DFT-PBEsol run on Ti4C2SnP (#187) finished: bulk modulus = 169 GPa
mBJ run on RbInO2 (#160) (remark: doubtful) finished: hole effective mass (harmonic mean over directions) = 2.304 mₑ
DFT-PBEsol run on SrCaGe2Se4 (#10), +2.4% biaxial strain parallel to (001) finished: volume per atom = 25 Å³/atom
MACE-MPA-0 (machine-learned potential) run on NaAlS2 (#166) finished: softest optical mode frequency at q = 0 (negative if unstable) = 146.8 1/cm
DFT-r2SCAN run on Y2AgAuTe (P-6m2) finished: bulk modulus = 67 GPa
r²SCAN-L run on ordered CoSn0.25Si1.75 (#215) finished: E_form = -0.2 eV atom⁻¹
MS-B86bl run on YTaAs (#139), +0.75% biaxial strain parallel to (001) finished: density of states within about 0.2 eV of the Fermi energy = 0.610 states/eV per atom, strain energy per atom = 1.803 meV per atom, mean biaxial stress (tension positive) = 1.934 GPa
PET-MAD-S 1.6 (machine-learned potential) run on ordered Sc0.5Ga0.5N (#156), [1-100] axis strained uniaxially by -1.5% finished: softest optical mode frequency at q = 0 (negative if unstable) = 145.8 1/cm
HSE06+D3(BJ) run on Hf2ZrTaSe2Te6 (#1) finished: E_form = -1.0 eV atom⁻¹
SevenNet-0+D3(BJ) (machine-learned potential) run on In2BiSbS2 (#8), [010] axis strained uniaxially by -2% finished: softest optical mode frequency at q = 0 (negative if unstable) = 17.49 1/cm
DFT-r2SCAN run on CaLaRhCo (#38) (remark: doubtful: it relaxed to a cell whose proportions differ from the given one's by over 8%) finished: magnetization M = 0.4 μ_B/atom
DFT-r2SCAN run on LuNbO4 (C2/m) (remark: doubtful) finished: κ_l,avg (300 K) = 6.221 W/(m·K), directionally averaged lattice thermal conductivity at 300 K without isotope scattering = 6.224 W/(m·K)
HSE03 run on ScNbMoGa (#35) finished: density of states within about 0.4 eV of the Fermi energy = 0.544 states/eV per atom
DFT (LDA) run on ordered Sc0.25Al0.75N (#6) finished: calculated direct band gap = 3.656 eV
r²SCAN+D3(BJ) run on GeGaAsTe (P3m1) finished: E_form = -0.2 eV atom⁻¹
DFT-r2SCAN run on SnSSe (I212121) finished: density = 4.143 g/cm3, average nearest-neighbor distance ⟨d_NN⟩ = 2.459 Å, unit cell dimension a = 5.922 Å, cell parameter along the b axis = 6.103 Å, lattice parameter c = 10.19 Å, mean distance d_avg of the 4 nearest atoms from the Sn site = 2.479 Å
DFT-HSE06 run on thallium lead iodide (TlPbI3) (#148) finished: softest optical mode frequency at q = 0 (negative if unstable) = 21.00 1/cm
DFT-r2SCAN run on K5AuP2 (R-3m) (remark: doubtful) finished: hole effective mass (harmonic mean over directions) = 2.566 mₑ
PBEsol+U run on BePbS2 (#26) (remark: doubtful) finished: hole effective mass (harmonic mean over directions) = 0.714 mₑ
r²SCAN-L run on inverse Heusler Fe2NiSi finished: E_form = -0.3 eV atom⁻¹
DFT-HSE06 run on Na2InAlSe2S2 (#5) finished: calculated E_gap = 3.3 eV
vdW-DF2 run on zinc cyanamide (ZnCN2) (#122), [110] axis strained uniaxially by -1.5% finished: volume per atom = 14 Å³/atom; vs measured: unstrained ZnCN2 (I-42d): volume 13.16 Å³/atom (293 K, diffraction)
DFT-HSE06 run on RbMgSbI6 (#149) (remark: without LO-TO splitting) finished: maximum zone-center phonon frequency (no LO-TO splitting) = 209 1/cm
DFT-r2SCAN run on ordered Mg0.5Zn1.5Ag (#191) (remark: without LO-TO splitting) finished: maximum zone-center phonon frequency (no LO-TO splitting) = 264 1/cm
DFT-r2SCAN run on ordered AlP0.8Sb0.2 (#160) finished: calculated direct band gap = 1.118 eV
DFT-r2SCAN run on AgAu2Cu5 (Cmmm) finished: density of states within about 0.4 eV of the Fermi energy = 0.267 states/eV per atom, highest Γ-point phonon frequency of the simulation cell = 210.8 1/cm, ΔH_mix relative to Au3Cu5 (Cmmm) and Ag3Cu5 (Cmmm) = -18.77 meV per atom
SevenNet-l3i5+D3(BJ) (machine-learned potential) run on B2 rubidium hydride (remark: without LO-TO splitting) finished: maximum zone-center phonon frequency (no LO-TO splitting) = 336 1/cm
r²SCAN+D3(BJ) run on gallium oxide (Ga2O3) (#206) (remark: without LO-TO splitting) finished: maximum zone-center phonon frequency (no LO-TO splitting) = 731 1/cm; vs measured: Ga2O3 (β, C2/m): highest zone-centre phonon 766.7 cm⁻¹ (298 K, Ag(10), highest Raman-active mode)
DFT-PBEsol run on Nb6PtGa (#200) finished: density of states within about 0.2 eV of the Fermi energy = 1.483 states/eV per atom
DFT (LDA) run on MgSnP2O8 (C2/m) finished: m_e* = 0.56 mₑ
DFT-r2SCAN run on ScTiZr6Cu4 (#107), -2.4% biaxial strain parallel to (001) finished: density of states within about 0.4 eV of the Fermi energy = 0.685 states/eV per atom, strain energy per atom = 9.615 meV per atom, mean biaxial stress (tension positive) = -3.334 GPa
MS-B86bl run on WSi5C6 (#156) finished: density of states within about 0.4 eV of the Fermi energy = 0.178 states/eV per atom